TiWRu2 [P4/mmm], +3% biaxial strain in the (001) plane | DFT (PBEsol) | N(E) within ~0.2 eV of EF: 0.852 states/eV per atom | average electron speed at the Fermi level: 3.467 10⁵ m/s | E_strain: 30.74 meV/atom | average in-plane normal stress (+ tensile, − compressive): 10.99 GPa
LiPtGa2 [Fm-3m] | PET-MAD-S 1.6 (machine-learned potential) | average volume per atom: 14.2 Å^3/atom; vs observed: volume 13.87 Å³/atom (diffraction)
sodium silicide [C2/c], +1.6% biaxial strain in the (001) plane | DFT (PBEsol) | average volume per atom: 23.4 Å^3/atom; vs observed: unstrained NaSi (C2/c): volume 24.23 Å³/atom (293 K, diffraction)
Cd7S2Se5 [R-3m] | MACE-MPA-0 (machine-learned potential) (remark: without LO-TO splitting) | top zone-centre optical mode: 220 1/cm
C14 HfAl2 [P63/mmc] | SCAN (remark: doubtful: the average over energy may be far from the value at the Fermi level itself, and can even change the other way) | N(E) within ~0.4 eV of EF: 0.326 states/eV per atom
AuAlSSe [Cc] | SCAN (remark: doubtful: it includes the strain energy of another functional's geometry) | E_f: -0.73 eV/atom
indium monosulfide, sheet | PBE0@PBE | computed bandgap: 3.47 eV
Sn3HfF10 [Pmmm] | DFT (PBE) | longest Hf bond length in the first coordination shell: 2.203 Å
10H-zinc sulphide, +2.4% uniaxial strain along [0001] | DFT (PBE) | computed minimum vertical band gap: 1.901 eV; vs observed: unstrained ZnS (sphalerite, F-43m): band gap 3.6 eV (at Γ)
ZrTiN2 [P4/mmm], -0.8% biaxial strain in the (001) plane | LAK | computed bandgap: 0.00 eV
zinc blende Si0.5Sn0.5, +1% uniaxial strain along [111] | DFT (PBE) | frequency of the lowest Γ-point optical mode (negative values denote imaginary frequencies): 329.4 1/cm
ordered Mg0.5Zn0.5O [R-3m], +1.5% biaxial strain in the (0001) plane, other dimensions held | PET-OMat-S (machine-learned potential) | E_strain: 5.149 meV/atom | average in-plane normal stress (+ tensile, − compressive): 5.408 GPa
Ga3NSb2 [P3m1] | DFT (PBE) | N(E) within ~0.2 eV of EF: 0.240 states/eV per atom
SnReS2Se2 [P3m1] | PBE+D3(BJ) | calculated density: 6.982 g/cm^3 | average nearest-neighbor distance ⟨dNN⟩: 2.547 Å | unit-cell edge length a: 3.490 Å | cell length c: 11.88 Å | average of the 6 shortest interatomic distances from the Sn site: 2.642 Å
Rb4RuS4 [P-43m] | DFT (PBEsol) (remark: doubtful: the gap is so narrow that the bands may be inverted) | electron band mass: 1.03 m_e
RuWO5 [I4mm] | DFT (r2SCAN) | N(E) within ~0.2 eV of EF: 0.359 states/eV per atom | spin polarisation of the electronic states near the Fermi level: -40.96 % | highest spin magnetic moment among all atomic sites: 0.746 Bohr magnetons
ordered MoS0.25Se1.75 [P3m1] | PBE+D3(BJ) | electron band mass: 0.60 m_e
B1 lead(II) sulfide, started as R3m | DFT (PBEsol) | computed bandgap: 0.20 eV; vs observed: band gap 0.42 eV (NaCl type, 300 K, direct)
BiCu2Sn [Pmmn] | DFT (PBEsol) | N(E) within ~0.2 eV of EF: 0.386 states/eV per atom
PbCuTe2 [P4/mmm] | MACE-MPA-0 (machine-learned potential) | bulk modulus B: 44 GPa
TaGeC2 [P3m1], P3m1 order with 38% unlike pairs | MACE-MPA-0 (machine-learned potential) | E_f: 0.24 eV/atom
Sb2Te3 [R-3m], at 4.5 GPa | SevenNet-0+D3(BJ) (machine-learned potential) | bulk modulus B: 73 GPa; vs observed: Sb2Te3 (R-3m) at ambient pressure: bulk modulus 44.8 GPa (single crystal)
rock salt gallium(III) nitride [Fm-3m] | PET-OMAD-S (machine-learned potential) | isotropic aggregate VP: 7.827 km s⁻¹ | transverse elastic wave velocity in the polycrystal: 4.573 km s⁻¹ | ΘD (elastic): 715.2 K; vs observed: GaN (P63mc): transverse speed of sound 4.444 km/s (single crystal, average of measured single-crystal elastic constants); GaN (wurtzite, P63mc): longitudinal speed of sound 8 km/s, Debye temperature 600 K
ordered Ge0.25Sn0.75O2 [Immm] | rigid-ion Morse (force field) | average volume per atom: 11.3 Å^3/atom